* W2MoS3Se3 (No. 8): PBE+D3(BJ) computed smallest direct gap 1.521 eV
* Sr2LaNbO6 (I4/m): revTPSS (remark: doubtful) directionally averaged hole effective mass (harmonic mean) 2.147 mₑ
* MoSSe (No. 186): GFN1-xTB (tight binding) (remark: doubtful: it relaxed to a cell whose proportions differ from the given one's by over 8%) relative energy E_rel (reference: P3m1 ordering) 1.129 meV per atom
* LuTaO4 (P-4m2), at 15 GPa: HSE06@PBE computed smallest direct gap 5.006 eV
* CuAu-ordered AlInAs2 (P-4m2), +1.6% uniaxial strain along [110]: PBE computed band gap E_g 0.64 eV
* Na2CoAlO4 (C2/m): PBE computed smallest direct gap 1.238 eV
* ordered Zr0.5Hf0.5N (No. 123): PBE lowest q = 0 optical phonon frequency ν_opt (minus sign if imaginary) 172.2 cm⁻¹
* Nb4Co7Cu (No. 10), uniaxial [001] strain of +0.5%: RPBE density of states within about 0.4 eV of the Fermi energy 1.515 states/eV per atom
* Li2GeWO6 (No. 83), cell parameters taken from Li2PbWO6: HSE06 computed band gap E_g 2.16 eV
* CdZn2O3 (No. 156): MACE-MPA-0 (machine-learned potential) G_VRH 29.39 GPa, E_VRH 80.99 GPa, C11 147.9 GPa, C12 86.59 GPa, C13 85.24 GPa, C33 189.0 GPa
* KAuO (P63/mmc): SevenNet-0 (machine-learned potential) volume 21.1 Å³ per atom
* MnFeNi2 (No. 47), +2% (100) biaxial strain: PBE volume 12.2 Å³ per atom
* anatase (titanium(IV) oxide), +3% (001) biaxial strain: GFN1-xTB (tight binding) strain-induced change in total energy 11.52 meV per atom, average in-plane stress (σ_xx + σ_yy)/2 (tensile > 0) 5.932 GPa
* InBAsP (No. 25): LDA computed band gap E_g 0.00 eV
* TaSbO5 (No. 38): PBE directionally averaged hole effective mass (harmonic mean) 2.057 mₑ
* ordered In0.5Ga0.5Se (No. 123), +1.5% (001) biaxial strain: PBEsol (remark: doubtful) strain-induced change in total energy 2.587 meV per atom
* Mo7Co (No. 65): PBE computed band gap E_g 0.00 eV
* Cr4PtNi3Zn4 (Amm2): PBE a-axis length 7.974 angstrom, b-axis lattice constant 4.895 angstrom, length of lattice vector c 8.539 angstrom
* Rb2KAsF6 (No. 225): PET-OMat-S (machine-learned potential) volume 19.8 Å³ per atom
* Ta3W2Ru5 (No. 10), at 12 gigapascals: PBE a-axis length 6.870 angstrom, b-axis lattice constant 2.956 angstrom, length of lattice vector c 7.448 angstrom, ρ 15.69 g/cc, average distance from each atom to its closest neighbor 2.609 angstrom, shortest W–neighbor distance in the first coordination shell 2.609 angstrom
* CuAu-ordered GaAlN2 (P-4m2), +3% uniaxial strain along [001]: GW (G0W0 from PBE) computed band gap E_g 3.94 eV
* orthorhombic tridymite (silicon(IV) oxide) (No. 20), +2% (001) biaxial strain: PBEsol CBM effective mass 0.55 mₑ [lab value: SiO2 (amorphous): electron mass = 0.5 m_e (film, tunnelling effective mass, thermally grown thin oxide, Fowler-Nordheim tunnelling)]
* corundum-type diindium trioxide: PBE computed band gap E_g 1.25 eV [lab value: optical gap = 3.7 eV (corundum (α))]
* Pt2Ni2GeSi3 (No. 6), +1.6% (001) biaxial strain: PW91 density of states within about 0.2 eV of the Fermi energy 0.294 states/eV per atom
* alpha-dimagnesium silicate, at 1.5 gigapascals: PET-OMat-S (machine-learned potential) volume 10.6 Å³ per atom [lab value: Mg2SiO4 (Pnma) at ambient pressure: volume = 10.34 Å³/atom (diffraction)]
* HfGe3O8 (C2/m), on the lattice of TiGe3O8: PBEsol average distance from each atom to its closest neighbor 1.881 angstrom, average Hf-site bond length (6 nearest neighbors) 2.018 angstrom
* Si5C7 (No. 8): SevenNet-l3i5 (machine-learned potential) E_form 0.40 eV atom⁻¹
* HfNbS4, 2D sheet, biaxial in-plane strain ε = -2%: PBE WF 5.43 eV
* Ga2Sb2S3Te2Se, sheet: AM05 CBM effective mass 0.72 mₑ
* nickelous oxide (NiO) (No. 131), uniaxial [100] strain of -1%: PBE lowest q = 0 optical phonon frequency ν_opt (minus sign if imaginary) 208.9 cm⁻¹
* AlCu (No. 187), uniaxial [1-100] strain of +2%: PET-MAD-S 1.6 (machine-learned potential) lowest q = 0 optical phonon frequency ν_opt (minus sign if imaginary) 181.9 cm⁻¹
* ordered Na0.5Li0.5C (No. 44), +3% (010) biaxial strain, out-of-plane dimension fixed: PET-OMAD-S (machine-learned potential) (remark: without LO-TO splitting) ω_max(Γ) 1863 cm⁻¹